Computed values

crystal, symmetry, case, expt., method, remark, maximum zone-center phonon frequency (no LO-TO splitting) [cm⁻¹]
FeCo4Ni2, R3m, -, -, SevenNet-0 (machine-learned potential), without LO-TO splitting, 326
Hf₃Co₂Ru₂Si₅, No. 25, -, -, MACE-MPA-0 (machine-learned potential), without LO-TO splitting, 487
Zn3Hg2STe4, R3m, -, -, Stillinger-Weber (force field), without LO-TO splitting, 385
In₃AlAs₂Sb₂, No. 25, -, -, N12, without LO-TO splitting, 321
CrFe₅Al₂, No. 139, -, -, PET-OMat-S (machine-learned potential), without LO-TO splitting, 383
Sn₂Cd₂SeTe₃, No. 139, -, -, PET-OMAD-S (machine-learned potential), without LO-TO splitting, 118
COS (carbon oxysulfide), No. 160, P = 1.5 GPa, "COS (R3m): highest zone-centre phonon = 2004 cm⁻¹ (film, 65 K, infrared transmission at normal incidence)", rev-vdW-DF2, without LO-TO splitting, 1995
CsTlRuF₆, No. 216, -, -, SevenNet-l3i5 (machine-learned potential), without LO-TO splitting, 533
Mo₂OsTe₄, No. 2, -, -, PET-OMat-S (machine-learned potential), without LO-TO splitting, 274
OsTeSe, P2/m, -, -, PET-OMat-S (machine-learned potential), without LO-TO splitting, 256
Mg₂Pt₉Ni, No. 123, -, -, PET-OMat-S (machine-learned potential), without LO-TO splitting, 277
TaHfW2, Fm-3m, -, -, PET-MAD-S 1.6 (machine-learned potential), without LO-TO splitting, 176
Cu4P2O9, Pnma, -, -, MACE-MPA-0 (machine-learned potential), without LO-TO splitting, 1064
quadruple perovskite Cs₄CdBi₂Cl₁₂, -, -, "highest zone-centre phonon = 291 cm⁻¹ (powder, Raman)", PET-OMAD-S (machine-learned potential), without LO-TO splitting, 285
CoRuNi₁₆, No. 12, -, -, MACE-MPA-0 (machine-learned potential), without LO-TO splitting, 270
RbCl₃, No. 166, -, -, PBEsol+D3(BJ), without LO-TO splitting, 279
La₃RhS₂, No. 139, -, -, HSE06 hybrid DFT, without LO-TO splitting, 228
Pd₄Mn₅, No. 71, -, -, DFT (PBEsol), not the ground state; without LO-TO splitting, 273
Li8SnPbO8, Amm2, -, -, MACE-MPA-0 (machine-learned potential), without LO-TO splitting, 627
Mg₄CuSe₅, No. 71, -, -, MACE-MPA-0 (machine-learned potential), without LO-TO splitting, 255
PuSi (plutonium monosilicide), No. 225, -, -, DFT (PBEsol), not the ground state; without LO-TO splitting, 235
Ba₄Ta₂O₉, No. 176, -, -, r2SCAN meta-GGA, without LO-TO splitting, 804
PtPd2Te3Se3, P3m1, -, -, MACE-MPA-0 (machine-learned potential), without LO-TO splitting, 171
CrCu2, I4/mmm, -, -, DFT (PBEsol), not the ground state; doubtful; without LO-TO splitting, 274
La₂AsTe, No. 194, -, -, r2SCAN meta-GGA, without LO-TO splitting, 174
Rb4NaInLi2Te4, I-42m, -, -, PET-OMat-S (machine-learned potential), without LO-TO splitting, 214
Au₂Cr₂O₇, No. 12, -, -, SevenNet-0 (machine-learned potential), doubtful: it relaxed to a cell whose proportions differ from the given one's by over 8%; without LO-TO splitting, 626
HfTa₆P₄, No. 187, -, -, DFT (PBEsol), without LO-TO splitting, 456
Co₂PtNi₂Al₅, No. 38, -, -, PET-OMat-S (machine-learned potential), without LO-TO splitting, 365
V₄Mo₃Rh, No. 123, -, -, PET-OMat-S (machine-learned potential), without LO-TO splitting, 299
Ta₃MoC₄, No. 166, -, -, DFT (PBEsol), without LO-TO splitting, 690
Nb₇Pt, No. 166, -, -, SevenNet-l3i5 (machine-learned potential), without LO-TO splitting, 206